First-principles data

formula & space group & case & method & remark & result & expt. \\
\hline
CdSrRb$_{2}$As$_{2}$ & P$\bar{4}$m2 & - & PBEsol+SOC & - & CBM effective mass 0.09 m₀ & - \\
TiSrBaSe$_{4}$ & P2$_{1}$/m & - & HSE & - & volume 30.6 Å³ per atom & - \\
BiInNa$_{2}$I$_{6}$ & R3 & - & HSE & - & lowest Γ-point phonon frequency excluding acoustic modes (imaginary reported as negative) 29.74 cm⁻¹ & - \\
AlNaAsH & P6$_{3}$mc & uniaxial strain ε = -1% along [11$\bar{2}$0] & GGA-PBEsol & - & volume 18.4 Å³ per atom & - \\
Nb$_{6}$C$_{2}$ON$_{3}$ & Cm & under biaxial strain of -1.2% in the (001) plane & SevenNet-l3i5 (machine-learned potential) & - & lowest Γ-point phonon frequency excluding acoustic modes (imaginary reported as negative) 127.6 cm⁻¹ & - \\
beta-InSe & - & uniaxial strain ε = -0.5% along [11$\bar{2}$0] & rVV10 & - & volume 30.8 Å³ per atom & - \\
SrPbBrCl3 & Pmm2 & - & LDA (VWN) & doubtful: it includes the strain energy of another functional's geometry & enthalpy of mixing ΔH$_{mix}$ from the P4/mmm end members SrPbCl$_{4}$ and SrPbBr$_{4}$ 9.606 meV/atom & - \\
TiTa$_{2}$Si$_{3}$C$_{6}$ & P3m1 & - & HSE & - & calculated energy gap 0.00 eV & - \\
Au$_{2}$RbKCs$_{2}$P$_{2}$ & Pm & - & r²SCAN & - & density 5.388 g/cm³; average distance from each atom to its closest neighbor 2.962 angstrom; lattice constant a 6.310 angstrom; b-axis lattice constant 6.502 angstrom; c 6.734 angstrom; lattice parameter β (conventional cell) 109.3 ° & - \\
Ti4TaIr3 & I4/mmm & - & GGA-PBEsol & - & bulk modulus B$_{0}$ 227 GPa & - \\
CuRh$_{2}$V & Ama2 & - & r²SCAN & - & calculated energy gap 0.00 eV & - \\
ZrCu$_{2}$Na$_{2}$O$_{4}$ & C2/m & - & r²SCAN & - & calculated minimum direct energy gap 2.579 eV & - \\
Ta$_{2}$Ge & I4/mcm & - & DFT-LDA & - & density of states N(E) averaged over approximately E$_{F}$ ± 0.2 eV 0.594 states/eV per atom & - \\
CdMg$_{3}$Se$_{2}$Te$_{2}$ & R3m & - & r²SCAN & - & lowest Γ-point phonon frequency excluding acoustic modes (imaginary reported as negative) 29.95 cm⁻¹ & - \\
TaHf$_{3}$Se$_{6}$Te$_{2}$ & P2/m & - & MS-B86bl & doubtful: it includes the strain energy of another functional's geometry & formation enthalpy -1.03 eV atom⁻¹ & - \\
ZnRhLaGe$_{2}$ & I$\bar{4}$m2 & - & SevenNet-l3i5 (machine-learned potential) & - & formation enthalpy -0.70 eV atom⁻¹ & - \\
CuBi$_{2}$O$_{4}$ & P4/ncc & - & r2SCAN+D3(BJ)-ATM & not the ground state & net magnetic moment μ 0.14 Bohr magnetons per atom & - \\
Ca4CuAu3Ga2 & Cm & - & PET-OMat-S (machine-learned potential) & - & polycrystalline transverse sound velocity 1.726 km/s; elastic Debye temperature θ$_{D}$ 202.2 K & - \\
In$_{5}$Al$_{2}$As$_{4}$Bi$_{3}$ & R3m & - & GGA-PBEsol & - & formation enthalpy -0.06 eV atom⁻¹ & - \\
CuMoV$_{2}$ & Fm$\bar{3}$m & - & PET-OMat-S (machine-learned potential) & - & bulk modulus B$_{0}$ 174 GPa & - \\
AlGaInBN$_{4}$ & I$\bar{4}$ & - & SCAN & - & calculated minimum direct energy gap 2.289 eV & - \\
WSrCd$_{2}$O$_{6}$ & C2/m & - & GGA-PBEsol & - & formation enthalpy -1.92 eV atom⁻¹ & - \\
hexagonal diamond Sn & P63/mmc & - & GGA-PBEsol & - & volume 34.7 Å³ per atom & Sn (I41/amd): volume 27.06 Å³/atom (298 K, diffraction) \\
Pb3Ge2Se2Te3 & R3m & - & r²SCAN & - & density 7.211 g/cm³; average distance from each atom to its closest neighbor 2.949 angstrom; lattice constant a 4.333 angstrom; average of the 6 shortest interatomic distances from the Ge site 3.024 angstrom & - \\
AuLaO & P4/nmm & - & GGA-PBEsol & - & C$_{44}$ 10.54 GPa; isotropic Poisson ratio (VRH) 0.375; longitudinal wave speed c$_{L}$ in a polycrystal 3.414 km/s; polycrystalline transverse sound velocity 1.528 km/s; elastic Debye temperature θ$_{D}$ 189.3 K & - \\
HAlO2 & Cmc21 & - & rVV10 & - & Γ-point frequency of the computational cell's topmost phonon branch 3195 cm⁻¹ & - \\
D022-Ga$_{3}$Ti & I4/mmm & - & r²SCAN & - & density of states N(E) averaged over approximately E$_{F}$ ± 0.2 eV 0.336 states/eV per atom; average electron speed at the Fermi level 5.993 10⁵ m/s & - \\
MnNi3Ga2 & P-3m1 & - & HSE & doubtful & volume 12.4 Å³ per atom & - \\
Al$_{5}$InAs$_{3}$P$_{3}$ & P3m1 & under biaxial strain of -3% in the (0001) plane & HSE & - & strain along the (0001) plane normal 1.617 % & - \\
MoLaN$_{2}$ & P4/mmm & - & DFT-LDA & - & formation enthalpy -1.37 eV atom⁻¹ & - \\
Ta4CN & P-3m1 & - & r2SCAN+SOC & - & volume 13.6 Å³ per atom & - \\
WNb$_{3}$Ta$_{2}$ & Cmmm & - & r²SCAN & - & calculated energy gap 0.00 eV & - \\